Simulation summary

formula	symmetry	system	theory	remark	result	expt.
Pd3Au	I4/mmm	under 8 GPa	HISS	doubtful: it relaxed to a cell whose proportions differ from the given one's by over 8%; without LO-TO splitting	highest optical phonon frequency at Γ 218 1/cm	-
Ti4ZnInN2	P-6m2	-	PBEsol	-	min. optical phonon freq. at Γ (imag. as negative) 78.62 1/cm	-
YScPtPd	F-43m	-	MACE-MPA-0 (machine-learned potential)	-	compression modulus 104 GPa	-
P3S3O2	I4/mmm	-	MACE-MPA-0+D3(BJ) (machine-learned potential)	-	mean atomic volume 14.7 Å3/atom	-
Ti2Fe3S4	Cm	-	PBEsol	-	mean atomic volume 14.0 Å3/atom	-
Cs2PdTe2	Immm	-	r2SCAN	-	mean atomic volume 39.1 Å3/atom	-
Tl2Ga2AlSb5	R3m	-	LDA	-	electronic density of states near the Fermi level (within about 0.2 eV) 0.082 states/eV per atom	-
Ba2STe	R3m	-	PBEsol	without LO-TO splitting	highest optical phonon frequency at Γ 182 1/cm	-
ZnSiO3	R3c	-	rigid-ion Morse (force field)	-	min. optical phonon freq. at Γ (imag. as negative) 169.1 1/cm	-
BaPdCdGa	R3m	+1% [0001] uniaxial strain	vdW-DF3-opt2	-	mean atomic volume 26.1 Å3/atom	-
CaSc2Rh3	P4/mmm	-	HSE12s	-	min. optical phonon freq. at Γ (imag. as negative) 81.97 1/cm	-
Ge3Sn6C	R3m	at 3 GPa	LDA	-	mean atomic volume 24.7 Å3/atom	-
YAl3N4	Pmm2	-	PBEsol	-	min. optical phonon freq. at Γ (imag. as negative) 151.9 1/cm; mean high-frequency relative permittivity 5.740; n∞ (orientational average) 2.396	-
Ti4AuAg	P4/mmm	-	EAM (force field)	doubtful: it relaxed to a cell whose proportions differ from the given one's by over 8%	C44 45.24 GPa; Poisson's ratio from the Hill-averaged bulk and shear moduli 0.375; isotropic aggregate VP 4.307 km/s; isotropic aggregate VS 1.927 km/s; Debye temperature from elastic wave velocities 247.2 K	-
TaNb3Ni2	Amm2	-0.8% biaxial strain in the (100) plane	r²SCAN+SOC	-	electronic density of states near the Fermi level (within about 0.2 eV) 0.804 states/eV per atom; E_strained − E_unstrained 1.025 meV per atom; mean in-plane stress (negative in compression) -1.260 GPa	-
Mg2Y3In	P-3m1	-	PET-OMAD-S (machine-learned potential)	-	mean atomic volume 26.0 Å3/atom	-
Hf4AsGeN2	P-6m2	-	PBEsol	-	E_f -1.30 eV per atom	-
MgCd4S2Se3	R3m	-3% [0001] uniaxial strain	PBEsol	doubtful	mean high-frequency relative permittivity 6.713; n∞ (orientational average) 2.591	-
ScTaO4	I-4m2	-2.25% uniaxial strain along [001]	PBEsol	-	min. optical phonon freq. at Γ (imag. as negative) 102.8 1/cm; mean phonon thermal conductivity κph at a temperature of 300 K 13.96 W/mK; in-plane (⊥ c) lattice thermal conductivity at room temperature 18.69 W/mK; lattice thermal conductivity (κxx + κyy + κzz)/3 at room temperature with one isotope per element 13.97 W/mK	-
Hf4Al	I4/m	-	optB88-vdW	-	mean atomic volume 20.8 Å3/atom	-
zinc-blende GaN	F-43m	-	PBEsol	-	calculated bandgap 1.73 eV	band gap 3.27 eV (sphalerite)
LiAlSe2	I-42d	-	AM05	-	calculated bandgap 3.06 eV	LiAlSe2 (Pna21): band gap 3.6 eV (powder, optical band gap)
B3N2As	I-4m2	under 2.5 GPa	r2SCAN	-	min. optical phonon freq. at Γ (imag. as negative) 274.6 1/cm; mean phonon thermal conductivity κph at a temperature of 300 K 111.7 W/mK; in-plane (⊥ c) lattice thermal conductivity at room temperature 133.8 W/mK; lattice thermal conductivity (κxx + κyy + κzz)/3 at room temperature with one isotope per element 116.2 W/mK	-
Mg2La2Ag2SiGe3	C2	-	r²SCAN+SOC	-	E_f -0.56 eV per atom	-
NiAs-type NbS	-	+3% biaxial (10-10) strain at constant perpendicular cell length	MACE-MPA-0 (machine-learned potential)	-	min. optical phonon freq. at Γ (imag. as negative) 77.87 1/cm	-
Pd4Au	C2/m	-	PBEsol+DMFT	-	maximum PM-phase persistent d-shell moment 0.149 Bohr magnetons; maximum instantaneous local moment of a d shell 0.734 Bohr magnetons; mass enhancement factor 1.263	-
Ca2MnO3	Immm	-	PBEsol+SOC	-	largest on-site spin moment 4.371 Bohr magnetons; largest orbital moment magnitude on any atom 0.001 Bohr magnetons	-
MgP3	R-3m	-	r2SCAN	-	electronic density of states near the Fermi level (within about 0.2 eV) 0.280 states/eV per atom	-
MgCdZn4Se2Te4	C222	-	r²SCAN+SOC	-	harmonic average of the effective mass of holes over crystal directions 0.250 m₀	-
Nb2Pd	I4/mcm	under biaxial strain of -2.4% in the (001) plane	PBEsol	-	mean atomic volume 16.5 Å3/atom	-
MnAu5	P-62m	applied [0001]–[1-100] shear of +6.75%	PBEsol+SOC	-	total magnetic moment per atom 0.71 μ_B/atom	-
Ga4Al3As3Sb4	R3m	-	PBEsol	-	C44 29.41 GPa; Poisson's ratio from the Hill-averaged bulk and shear moduli 0.265; estimated Vickers hardness (empirical correlation) 4.865 GPa; isotropic aggregate VP 4.561 km/s; isotropic aggregate VS 2.578 km/s; Debye temperature from elastic wave velocities 287.3 K	-